Computed values

Q: What does PBEsol give for BaCaCd2O4 in P4/mmm (remark: doubtful: it includes the strain energy of another functional's geometry)?
A: The ΔE_f is -1.86 eV atom⁻¹.

Q: What does PBE give for wurtzite InN in P6₃mc, hexagonal?
A: The average volume per atom is 16.1 Å^3/atom.
When it is measured, the volume is 15.39 Å³/atom (diffraction).

Q: What does PBE give for Y2GeO5 in C2/c (+1.6% biaxial strain in the (001) plane)?
A: The average volume per atom is 14.8 Å^3/atom.
Measurements on unstrained Y2GeO5 (C2/c) find a volume of 14.09 Å³/atom (300 K, diffraction).

Task: estimate the PBE result for OSm in Fm-3m, cubic (at 12 gigapascals).
Answer: lattice constant a 4.882 Å, volumetric mass density 9.497 g/cm^3, mean nearest-neighbor separation 2.441 Å and minimum distance from Sm to any other atom 2.441 Å
Experiment gives OSm (rock salt, Fm-3m) a = 4.943 Å (phase prepared at high pressure).

Q: What does PBE give for ReW2O9 in P-3m1?
A: The near-Fermi-level density of states (DOS, window half-width ≈ 0.4 eV) is 0.141 states/eV per atom.

Task: estimate the r2SCAN result for GeO₄Zr in P-4m2, tetragonal.
Answer: average electron effective mass 0.28 mₑ

Q: What does PBE give for B2 CoTi in Pm-3m, cubic?
A: The net spin moment is 0.42 μB/atom.

Task: estimate the MACE-MPA-0 (machine-learned potential) result for Ca2AuAlO4 in P4/mmm.
Answer: bulk modulus K 116 GPa

Q: What does rev-vdW-DF2 give for AuAlS2 in P4/mmm?
A: The ΔE_f is -0.41 eV atom⁻¹.

Task: estimate the PBE+D3(BJ) result for WReSe3Te in P3m1.
Answer: bulk modulus K 54 GPa

Q: What does PBEsol give for AlIn₃N₂P₂ in P3m1, trigonal (cell parameters taken from Ga₃AlN₂P₂)?
A: The mean nearest-neighbor separation is 2.080 Å and the In-site bond distance averaged over the first neighbor shell is 2.188 Å.

Q: What does r2SCAN give for AlNa₂O₄V in C2/m, monoclinic (non-spin-polarized) (remark: doubtful: it includes the strain energy of another functional's geometry)?
A: The energy relative to the ferromagnetically initialized configuration is 1061 meV per V atom.

Task: estimate the LAK result for Mo₄S₃Se₅ in Cm, monoclinic ([010] axis strained uniaxially by +0.5%).
Answer: harmonic mean of the directional hole effective masses 0.834 mₑ

Task: estimate the PBE result for GeSiTa in I4mm, tetragonal (cell parameters taken from WGeSi).
Answer: calculated band gap 0.00 eV
When unstrained GeSiTa (phase not stated) is measured, the band gap is 0 eV (metallic, no gap).

Task: estimate the PBEsol+D3(BJ) result for Cd₂Mg₂S₃Se in Cmmm, orthorhombic (remark: doubtful).
Answer: shear modulus (VRH average) 46.35 GPa, modulus of elasticity (Hill average) 117.8 GPa, Poisson's ratio (Hill) 0.271, longitudinal wave speed c_L in a polycrystal 5.460 km s⁻¹, transverse wave speed c_T in a polycrystalline solid 3.062 km s⁻¹ and elastic-constant Debye temperature T_D 381.3 K

Task: estimate the r2SCAN result for Re in P6₃/mmc, hexagonal.
Answer: near-Fermi-level density of states (DOS, window half-width ≈ 0.2 eV) 0.678 states/eV per atom and average electron speed at the Fermi level 5.557 10⁵ m/s

Task: estimate the PET-OMAD-S (machine-learned potential) result for Al₂Ga₂InSb₅ in Cm, monoclinic.
Answer: shear modulus (VRH average) 25.19 GPa and modulus of elasticity (Hill average) 64.30 GPa

Task: estimate the r2SCAN result for GeSe₄Sn in I-4, tetragonal.
Answer: lattice constant a 6.044 Å, c lattice constant 9.958 Å, volumetric mass density 4.631 g/cm^3 and mean nearest-neighbor separation 2.397 Å

Q: What does optB88-vdW give for GeSi3O8 in C2 (-1% uniaxial strain along [010])?
A: The average volume per atom is 13.8 Å^3/atom.

Task: estimate the revPBE result for NiAs-type MgTe (+2% (10-10) biaxial strain).
Answer: calculated lowest direct bandgap 1.673 eV
Experimentally, unstrained MgTe (F-43m) has a band gap of 3.5 eV (quoted in the Experimental column of Table 1).

Q: What does PBEsol give for B₅CHf₂Zr₄ in P3m1, trigonal?
A: The volumetric mass density is 7.861 g/cm^3, the mean nearest-neighbor separation is 2.384 Å, the lattice constant a is 3.381 Å, the c lattice constant is 16.82 Å and the average of the 6 shortest interatomic distances from the B site is 2.417 Å.

Q: What does PBEsol give for CdO₆Sn₅ in Cm, monoclinic?
A: The calculated band gap is 0.43 eV.

Task: estimate the PBEsol result for BaFe2PAs in I4mm.
Answer: ΔE_f -0.75 eV atom⁻¹

Q: What does SevenNet-l3i5 (machine-learned potential) give for NbO₆SnSr₂ in P4/mmm, tetragonal?
A: The shear modulus (VRH average) is 72.68 GPa, the modulus of elasticity (Hill average) is 187.3 GPa, the elastic modulus C11 is 298.3 GPa, the elastic modulus C12 is 68.79 GPa, the elastic modulus C13 is 83.34 GPa and the elastic modulus C33 is 263.0 GPa.

Task: estimate the PBE result for TiO2 in Pbcn (on the lattice of SnO2).
Answer: calculated lowest direct bandgap 2.215 eV
When unstrained TiO2 (anatase, I41/amd) is measured, the smallest direct gap is 3.5 eV.

Task: estimate the HSE06@PBE result for GaInS₂ in R3m, rhombohedral (cell parameters taken from InGaSe₂).
Answer: calculated lowest direct bandgap 1.094 eV

Task: estimate the PBE result for LaCo9Ge4 in I4/mcm.
Answer: maximum spin magnetic moment on a single atom 1.210 Bohr magnetons

Task: estimate the CHGNet 0.3.0 (machine-learned potential) result for Au2BiAsO8 in C2 (+2% uniaxial strain along [100]).
Answer: average volume per atom 17.0 Å^3/atom

Task: estimate the GFN1-xTB (tight binding) result for GeSi₅ in Imm2, orthorhombic.
Answer: bulk modulus K 82 GPa

Q: What does PBE+D3 give for As₂Ga₃P in P3m1, trigonal?
A: The average electron effective mass is 0.04 mₑ.

Task: estimate the PET-MAD-S 1.6 (machine-learned potential) result for FeSi-type RuSi (+3% (001) biaxial strain).
Answer: minimum optical phonon frequency ω_min at the Γ point (imaginary modes negative) 126.6 cm-1

Task: estimate the PBE result for ReTe₂ in Pa-3, cubic (-1.6% (110) biaxial strain).
Answer: volumetric mass density 10.57 g/cm^3, mean nearest-neighbor separation 2.679 Å, min. Te–1NN distance 2.674 Å, longest Te–neighbour distance in the first coordination sphere 3.017 Å and lattice strain perpendicular to the (110) planes 1.215 %
In experiments on unstrained ReTe2 (orthorhombic, Pbca), the density is 9.712 g/cm³ (calculated from lattice constants).